SOGGA run on Ti3Cu4 [#139], -0.75% uniaxial strain along [110] finished: magnetic moment = 0.05 μB/atom
r2SCAN run on Cr4TlGa [#129] (remark: doubtful) finished: magnetic moment = 0.03 μB/atom
r2SCAN run on BaFeRhO6 [#149], at 4.5 GPa (remark: doubtful) finished: magnetic moment = 0.11 μB/atom
r2SCAN run on DyLi2Pb [#225], on the lattice of DyPd2Pb finished: magnetic moment = 1.13 μB/atom
PBEsol run on PtFe15 [#221], +1% uniaxial strain along [001] finished: magnetic moment = 2.23 μB/atom
PBEsol run on VFe8 [#139], -1.5% biaxial strain in the (001) plane (remark: doubtful) finished: magnetic moment = 1.74 μB/atom
PBEsol+SOC run on Pt2CoAl4 [#123] finished: magnetic moment = 0.16 μB/atom
HSE06 run on Cu2MnSiSSe3 [Cm], on the lattice of Cu2CdSiSSe3 finished: magnetic moment = 0.62 μB/atom
WC run on A15 vanadium-gallium (remark: doubtful) finished: magnetic moment = 0.00 μB/atom
PBEsol+SOC run on PuS (plutonium monosulphide) [#194], started as wurtzite finished: magnetic moment = 2.71 μB/atom
rVV10 run on MnNiGe [#194], spins parallel finished: magnetic moment = 0.91 μB/atom
HISS run on GdSc2ZnN [P4/mmm] finished: magnetic moment = 1.44 μB/atom
MS1 run on IrCoAl2 [#123], +3% biaxial strain in the (001) plane finished: magnetic moment = 0.10 μB/atom
r2SCAN run on SrRuFeO6 [#163], -1.5% biaxial strain in the (0001) plane finished: magnetic moment = 0.67 μB/atom
PBEsol run on Cu2MnTiS4 [#42], on the lattice of Cu2MnZrS4 finished: magnetic moment = 0.00 μB/atom
PBEsol run on NiTi [#157], at 8 GPa finished: magnetic moment = 0.00 μB/atom
PBEsol+SOC run on VFeIrNi [Pmmm] (remark: doubtful) finished: magnetic moment = 0.38 μB/atom
v2-sregTM run on ordered MnAl1.5Ga1.5 [#21], +2.4% biaxial strain in the (001) plane finished: magnetic moment = 0.48 μB/atom
HSE06 run on MnAu [#221] finished: magnetic moment = 0.00 μB/atom
TASK run on O (oxygen) [#136] finished: magnetic moment = 1.00 μB/atom
HSEsol run on C10H8Cl2CuI2N2 [#2] finished: magnetic moment = 0.04 μB/atom
SCAN+rVV10 run on Mg3MnO4 [#47] finished: magnetic moment = 0.00 μB/atom
HSE06 run on CsMnVF6 [P-31c] finished: magnetic moment = 0.78 μB/atom
PBEsol+SOC run on PuPt [#166] (remark: not the ground state) finished: magnetic moment = 1.65 μB/atom [lab value: PuPt (Cmcm): saturation moment per atom = 0.11 μB (magnetisation)]
WC run on CdMoF6 [#148], +1.6% biaxial strain in the (0001) plane, other dimensions held finished: magnetic moment = 0.25 μB/atom
rVV10 run on C8H5NiS5 [#4] finished: magnetic moment = 0.05 μB/atom
HSE06 run on Cr2PdSe6 [#162], at 2 GPa finished: magnetic moment = 0.56 μB/atom
AM05 run on MnAl2TiO6 [#146], -0.5% biaxial strain in the (0001) plane (remark: not the ground state) finished: magnetic moment = 0.50 μB/atom
r2SCAN run on V3FeCo4 [#139], at 5 GPa (remark: doubtful) finished: magnetic moment = 0.00 μB/atom
PBEsol run on Ir2CoPt [P4mm], spins up-up-down-down finished: magnetic moment = 0.00 μB/atom
LAK run on NbVTi2O8 [#21], on the lattice of NbWTi2O8 finished: magnetic moment = 0.17 μB/atom
r2SCAN run on CoCuAl [#74] finished: magnetic moment = 0.38 μB/atom